Simulation summary

Compound, Symmetry, Functional, Average volume per atom [A^3/atom], experiment
ordered PtSe0.25S0.75, P-4m2, hybrid DFT (HSE06), 19, -
CaMg8Cd3S12, P1, r²SCANh, 24, -
Sb4TeS2, R-3m, optB88-vdW, 29, -
BaIr2Ga2, Fddd, DFT (r2SCAN), 22, -
SnPtY2, P21/m, DFT (r2SCAN), 25, -
ZnTe, F-43m, HSEsol, 28, volume = 28.22 Å³/atom (diffraction)
Pt2LaGe2, P21/c, DFT (r2SCAN), 20, -
SnBi, Fm-3m, DFT (r2SCAN), 31, -
La4Mg3O9, Cc, DFT (r2SCAN), 14, -
Co3O4, Fd-3m, r²SCAN+U, 9, volume = 9.37 Å³/atom (diffraction)
MoLuO4, P-1, DFT (r2SCAN), 13, -
Ra4Ge2O, P21/m, DFT (r2SCAN), 38, -
In8Sc7BiSe16, C2/m, HSEsol, 25, -
TaBi11Sr8O38, P2, DFT (r2SCAN), 16, -
InBiO4, P2/c, DFT (r2SCAN), 13, -
FeSc6Te2, P-62m, DFT (r2SCAN), 22, -